We ran r2SCAN+rVV10 on cubic Br6Cs2Sn and found that its volume per atom is 34.9 Å³/atom.
We ran DFT (r2SCAN) on Th3Ge2 (P4/mbm) and found that its volume per atom is 26.6 Å³/atom. Experimentally, it has a volume of 26.51 Å³/atom (diffraction).